Calculated properties

| formula | symmetry | case | method | remark | result | experiment |
|---|---|---|---|---|---|---|
| Bi<sub>5</sub>SbTe<sub>9</sub> | P3m1, no. 156 | Zr on the Bi site (site 4 of 5), 1-in-15 replacement | HSE06+D3(BJ) | - | calculated largest energy gap near the Fermi level 0.738 eV; calculated energy gap between occupied and unoccupied states 0.000 eV; M<sub>tot</sub> per cell 1 μB; maximum spin magnetic moment on a single atom 0.218 μB | - |
| Ba<sub>6</sub>S<sub>5</sub>Te | C2/m, no. 12 | neutral S vacancy (site 3 of 3), 36-atom supercell, elemental reference states | DFT-PBEsol | doubtful | defect formation enthalpy ΔH<sub>f</sub> 4.32 eV | - |
| Zr<sub>2</sub>S<sub>3</sub> | R-3, no. 148 | (11-20) surface plane, 9.2 Å thin film | DFT-HSE06 | - | D(E) averaged from about 0.2 eV below to about 0.2 eV above E<sub>F</sub> 0.259 states/eV per atom | - |
| YSI | - | sheet | DFT-PBEsol | - | electron affinity (EA) 3.89 eV | - |
| MoNbTi<sub>2</sub>Se<sub>8</sub> | P1, no. 1 | - | rVV10 | - | unit-cell parameter a 3.484 Å; cell length b 6.037 Å; unit-cell edge length c 13.27 Å | - |
| Al<sub>2</sub>ZnCu<sub>3</sub> | Imma, no. 74 | neutral Zn-on-Cu antisite defect (14-fold site), supercell of 24 atoms | r²SCAN+D3(BJ) | - | D(E) averaged from about 0.4 eV below to about 0.4 eV above E<sub>F</sub> 0.192 states/eV per atom | - |
| WTi<sub>4</sub> | P2<sub>1</sub>/m, no. 11 | (010) surface plane, 4.6 Å thin film | r²SCAN+SOC | doubtful: it includes the strain energy of another functional's geometry | surface energy 2.14 J m-2 | - |
| TaNbCSe2 | P3m1 | sheet, 2 layers | r²SCAN+D3(BJ) | doubtful: the differences between the cells may be largely numerical noise or rounding | work function φ 5.14 eV | - |
| AgRb<sub>5</sub>Sb<sub>2</sub> | R-3m, no. 166 | - | DFT-HSE06 | - | calculated largest energy gap near the Fermi level 1.245 eV; calculated energy gap between occupied and unoccupied states 1.245 eV | - |
| Ni<sub>3</sub>Ge<sub>2</sub> | R-3m, no. 166 | - | DFT-PBEsol | - | cell volume per atom 12.8 A^3/atom | - |
| WNi4 | C2/m | - | HISS | doubtful: it relaxed to a cell whose proportions differ from the given one's by over 8% | cell volume per atom 13.0 A^3/atom | WNi4 (I4/m): volume 11.67 Å³/atom (diffraction) |
| LaCu3Ga4 | P4/mmm | - | DFT-r2SCAN | - | unit-cell parameter a 4.149 Å; unit-cell edge length c 8.026 Å | - |
| Al<sub>15</sub>Ga<sub>6</sub>Si<sub>2</sub>P<sub>19</sub> | P1, no. 1 | dopants far apart | r²SCAN+D4 | doubtful: the moment doesn't fit the electron count, so bands are partly filled on this k-mesh | M<sub>tot</sub> per cell 0.537 μB; maximum spin magnetic moment on a single atom 0.071 μB | - |
| Zn<sub>4</sub>Cd<sub>4</sub>S<sub>5</sub>Te<sub>3</sub> | P3m1, no. 156 | Br on the S site (site 5 of 5), 1-in-15 replacement | DFT-HSE06 | doubtful: it includes the strain energy of another functional's geometry | energy of substitution 0.88 eV | - |
| InSbSSe<sub>2</sub> | - | two-dimensional (2D) nanosheet | SCAN+rVV10 | doubtful | electron affinity (EA) 4.54 eV | - |
| Ir<sub>5</sub>VNb<sub>2</sub> | Amm2, no. 38 | - | revTPSS | doubtful: it includes the strain energy of another functional's geometry | enthalpy of mixing ΔH<sub>mix</sub> from the Amm2 end members V<sub>3</sub>Ir<sub>5</sub> and Nb<sub>3</sub>Ir<sub>5</sub> -22.69 meV per atom | - |